DFT results

[PET-MAD-S 1.6+D3(BJ) (machine-learned potential)] trigonal TiSnSe4 [P3m1]: formation energy per atom = -0.84 eV/atom
[WC] rhombohedral GaScO3 [R3m] (remark: doubtful: it includes the strain energy of another functional's geometry): formation energy per atom = -2.51 eV/atom
[DFT (LDA)] HfMo3N4 [C2/m] (remark: doubtful: it includes the strain energy of another functional's geometry): formation energy per atom = -1.10 eV/atom
[PET-MAD-S 1.6 (machine-learned potential)] cubic Au4NF [P-43m]: formation energy per atom = 0.37 eV/atom
[vdW-DF] monoclinic SiSI2 [C2/m]: formation energy per atom = -0.24 eV/atom
[PET-OMat-S (machine-learned potential)] orthorhombic MoGa4 [Immm]: formation energy per atom = 0.10 eV/atom
[SCAN] tetragonal FePt3 [P4/mmm] (remark: doubtful: it includes the strain energy of another functional's geometry): formation energy per atom = -0.39 eV/atom; vs measured: FePt3 (Pm-3m): formation enthalpy = -82.78 kJ/mol (high-temperature direct synthesis calorimetry)
[DFT-PBE] FeNiO2 [Fd-3m] (remark: not the ground state): formation energy per atom = -0.59 eV/atom
[DFT-PBEsol] tetragonal ScTaFeCo [P4mm] (remark: doubtful: it includes the strain energy of another functional's geometry): formation energy per atom = -0.25 eV/atom
[LAK] hexagonal Ti2MoC2Si [P63mc] (remark: doubtful: it includes the strain energy of another functional's geometry): formation energy per atom = -0.64 eV/atom
[MACE-MPA-0 (machine-learned potential)] orthorhombic B4N3P [Pmm2] (remark: doubtful: it includes the strain energy of another functional's geometry): formation energy per atom = -0.57 eV/atom
[DFT-r2SCAN] cubic ordered Sn0.75Si0.25C [P-43m] (remark: doubtful: it includes the strain energy of another functional's geometry): formation energy per atom = 0.50 eV/atom
[PET-OMat-S (machine-learned potential)] L21 Ni2MnIn: formation energy per atom = -0.11 eV/atom; vs measured: formation enthalpy = -97.99 kJ/mol (298 K, direct reaction calorimetry)
[DFT-PBE] orthorhombic HfSnSe4 [Imma] (remark: doubtful: it includes the strain energy of another functional's geometry): formation energy per atom = -0.76 eV/atom
[LAK] tetragonal LaRhGe3 [I4mm] (remark: doubtful: it includes the strain energy of another functional's geometry): formation energy per atom = -0.69 eV/atom
[MACE-MPA-0 (machine-learned potential)] rhombohedral ordered Al0.5Ga0.5N [R-3m]: formation energy per atom = -0.62 eV/atom
[DFT-PBEsol] hexagonal ordered Ge0.5Si0.5O2 [P-6m2] (remark: doubtful: it includes the strain energy of another functional's geometry): formation energy per atom = -2.17 eV/atom
[PET-MAD-S 1.6 (machine-learned potential)] AuCNS [P63mc]: formation energy per atom = 0.41 eV/atom
[PET-OMAD-S (machine-learned potential)] Hg5Se4Te [I-4m2]: formation energy per atom = -0.18 eV/atom
[vdW-DF-C09] cubic Li2AgBi [Pm-3m] (remark: doubtful: it includes the strain energy of another functional's geometry): formation energy per atom = -0.27 eV/atom
[RPBE] hexagonal GeSb2Te4 [R-3m] (remark: doubtful: it includes the strain energy of another functional's geometry): formation energy per atom = 0.02 eV/atom; vs measured: formation enthalpy = -79.14 kJ/mol, or -0.1172 eV/atom (layered tetradymite-like, 298 K, silver-saturated, extrapolated from 455-505 K, EMF of galvanic cells)
[revPBE] monoclinic Y3AlO6 [Cm] (remark: doubtful: it includes the strain energy of another functional's geometry): formation energy per atom = -3.11 eV/atom
[DFT-PBE] rhombohedral LaIn2BO6 [R32]: formation energy per atom = -1.94 eV/atom
[DFT-PBE] GeSiO3 [Pm-3m]: formation energy per atom = -1.69 eV/atom